Calculated properties

crystal & space group & case & method & remark & result & experiment \\
\hline
Cd3SeTe2 & Pmm2 & - & vdW-DF3-opt2 & doubtful: it includes the strain energy of another functional's geometry & formation energy -0.43 eV per atom & - \\
CdO & R3m & uniaxial ε_[0001] = +2%, ε$_⊥$ = 0 & DFT-HSE06 & - & calculated E$_g$ 1.05 eV & CdO (Fm-3m): optical gap 2.3 eV (undoped) \\
InAgSSe & R-3m & - & DFT-HSE06 & - & calculated E$_g$ 0.84 eV & - \\
BaReN3 & Cmcm & - & r2SCAN+rVV10 & - & formation energy -0.49 eV per atom & - \\
KScTe$_2$ & R$\bar{3}$m & - & WC & - & hole eff. mass (directional harmonic avg.) 0.279 mₑ; Voigt–Reuss–Hill shear modulus 19.82 GPa; Hill-averaged Young's modulus 49.37 GPa; elastic stiffness constant C$_{11}$ 63.04 GPa; elastic stiffness constant C$_{12}$ 16.50 GPa & - \\
BaLaSn$_2$Ge$_2$ & P$\bar{3}$m1 & - & DFT-HSE06 & - & calculated E$_g$ 0.00 eV & - \\
CaAs2O6 & P-31m & - & SCAN0 & - & calculated E$_g$ 6.70 eV & - \\
PdAuNiSn2 & P3m1 & - & PET-OMat-S (machine-learned potential) & - & formation energy -0.25 eV per atom & - \\
Zr$_2$Pt$_2$Se$_7$Te & P3m1 & - & DFT (LDA) & - & density of states within about 0.4 eV of the Fermi energy 0.261 states/eV per atom & - \\
Na$_2$LaScSeS$_3$ & Pm & keeping the Na$_2$YScSeS$_3$ lattice & DFT-PBEsol & - & static k value 16.1 & - \\
Sc$_3$AlO & P6$_3$/mmc & - & DFT-HSE06 & without LO-TO splitting & highest phonon wavenumber at q = 0 (without LO–TO splitting) 586 1/cm & - \\
α-MnSe & Fm-3m & - & DFT-HSE06 & not the ground state & magnetic moment 2.50 μB/atom & - \\
Ca$_4$SOF$_4$ & C2/m & - & DFT-r2SCAN & - & volumetric mass density 3.042 g/cm³; average nearest-neighbor distance ⟨d$_{NN}$⟩ 2.359 Å; cell parameter a 14.05 Å; cell parameter along the b axis 3.799 Å; unit-cell edge length c 6.569 Å; conventional unit cell angle β 117.7 degrees & - \\
NaTaO$_3$ & Cmmm & - & DFT-HSE06 & - & mean atomic volume 12.8 Å³/atom & NaTaO3 (Pnma): volume 12.54 Å³/atom (diffraction) \\
V2WMo & Fm-3m & at 1.5 GPa & DFT-r2SCAN & - & cell parameter a 6.110 Å; volumetric mass density 11.11 g/cm³; average nearest-neighbor distance ⟨d$_{NN}$⟩ 2.646 Å; shortest W–neighbor distance in the first coordination shell 2.646 Å; largest W–ligand distance in the first coordination shell 2.646 Å; ΔV/V -0.597 % & - \\
KAs$_4$O$_6$I & P6/mmm & - & DFT-HSE06 & - & calculated E$_g$ 3.58 eV & - \\
RhCuAl4 & P3m1 & - & DFT-r2SCAN & - & ρ$_{ph}$(300 K) in the ab plane 7.624 μΩ-cm; phonon-induced electrical resistivity in the c direction at 300 K 6.806 μΩ-cm; λ$_e$-ph 0.321; electron mean free path (EMFP) at 300 K 15.12 nm & - \\
Li$_2$MgPbSe$_4$ & I$\bar{4}$ & - & DFT (LDA) & - & mean atomic volume 25.0 Å³/atom & - \\
Li$_2$AlGaI$_8$ & C2 & - & PBEsol+D3(BJ) & doubtful & hole eff. mass (directional harmonic avg.) 1.486 mₑ & - \\
Mo3WS12 & P4 & - & HSE06+D3 & - & calculated E$_g$ 1.81 eV & - \\
BaBi$_2$Al$_2$O$_7$ & R32 & (0001) plane strained biaxially by -0.75% & DFT-HSE06 & without LO-TO splitting & highest phonon wavenumber at q = 0 (without LO–TO splitting) 933 1/cm & - \\
HgCdZn2Se4 & Pmm2 & - & DD-PBE0 & - & calculated minimum direct band gap 1.101 eV & - \\
BaAl$_2$O$_4$ & I4$_1$/a & - & r2SCAN+D3(BJ)-ATM & - & calculated minimum direct band gap 3.298 eV & BaAl2O4 (P63): band gap 5.8 eV (approximate) \\
SnZrBr$_6$ & R$\bar{3}$ & - & PET-OMAD-S (machine-learned potential) & - & lowest Γ-point phonon frequency excluding acoustic modes (imaginary reported as negative) 39.32 1/cm & - \\